Calculated properties

[r²SCAN+D4] Si3H(NH2)NCl7 (space group P1): average volume per atom = 22.0 Å³/atom
[r2SCAN meta-GGA] Co4Ga4Ge (space group R-3m): average volume per atom = 12.5 Å³/atom
[HSE06 hybrid DFT] Li2BaHfSi2O8 (space group C2/m): average volume per atom = 12.9 Å³/atom
[DFT (PBE)] MgIr (space group Pm-3m): average volume per atom = 15.2 Å³/atom
[r2SCAN meta-GGA] Ag3Sb (space group Pmm2): average volume per atom = 19.7 Å³/atom [lab value: volume = 18.69 Å³/atom (diffraction)]
[r²SCAN+rVV10] TlAuBr2 (space group I4/mcm): average volume per atom = 30.3 Å³/atom
[r²SCAN+rVV10] BeAs2 (space group C2/c): average volume per atom = 18.7 Å³/atom
[r2SCAN meta-GGA] Gd2Ni2Pb (space group Cmmm): average volume per atom = 21.2 Å³/atom
[r2SCAN meta-GGA] K2BiGaF6 (space group P2/m): average volume per atom = 18.7 Å³/atom
[r²SCAN+U] UO2Br2 (space group C2/m): average volume per atom = 40.5 Å³/atom
[r2SCAN meta-GGA] MnCuAs (space group Pnma): average volume per atom = 15.2 Å³/atom
[r2SCAN meta-GGA] Cu2InGaS4 (space group I-4): average volume per atom = 19.9 Å³/atom
[r2SCAN meta-GGA] SrP2N4 (space group Ima2): average volume per atom = 12.4 Å³/atom
[r²SCAN+U] Li2MnF4 (space group P21/c): average volume per atom = 10.8 Å³/atom
[DFT (PBE)] ordered Ba0.5Sr0.5Fe2O4 (space group P-31m): average volume per atom = 14.9 Å³/atom [lab value: volume = 14.83 Å³/atom (diffraction)]
[r2SCAN meta-GGA] SrMnAsH (space group P4/nmm): average volume per atom = 19.1 Å³/atom
[DFT (PBE)] CsBiFeI7 (space group R3m): average volume per atom = 50.0 Å³/atom
[r2SCAN meta-GGA] C14 VBe2 (space group P63/mmc), spin polarization neglected: average volume per atom = 9.6 Å³/atom
[r2SCAN meta-GGA] KCoPt3O8 (space group Cm), spin polarization neglected: average volume per atom = 11.5 Å³/atom
[r2SCAN meta-GGA] Ba2SrSi3O9 (space group P-1): average volume per atom = 15.2 Å³/atom
[r2SCAN meta-GGA] NaGaTi2O6 (space group Amm2): average volume per atom = 12.1 Å³/atom
[r2SCAN meta-GGA] NaUVO6 (space group P21/c): average volume per atom = 14.4 Å³/atom
[DFT (PBE)] Co2FeAl (space group Fm-3m): average volume per atom = 11.6 Å³/atom
[r2SCAN meta-GGA] double perovskite La2MgPtO6: average volume per atom = 12.5 Å³/atom
[r2SCAN meta-GGA] Fe4HfN5 (space group I-4): average volume per atom = 11.7 Å³/atom
[r2SCAN meta-GGA] ZrMo2GaC2 (space group P63/mmc), spin polarization neglected: average volume per atom = 13.0 Å³/atom
[r2SCAN meta-GGA] ScTiW2B6 (space group I41md): average volume per atom = 9.6 Å³/atom
[r2SCAN meta-GGA] Eu2VO4 (space group I4/mmm): average volume per atom = 12.8 Å³/atom [lab value: volume = 13.22 Å³/atom (diffraction)]
[r2SCAN meta-GGA] Zr6Cu16Al7 (space group Fm-3m): average volume per atom = 14.4 Å³/atom
[r2SCAN meta-GGA] NaLa(O2)2 (space group I41/a): average volume per atom = 14.1 Å³/atom
[r2SCAN meta-GGA] Sc2Zr2CuP4 (space group P-6m2): average volume per atom = 17.6 Å³/atom
[r²SCAN+U] CoFeVO4 (space group Imma): average volume per atom = 10.7 Å³/atom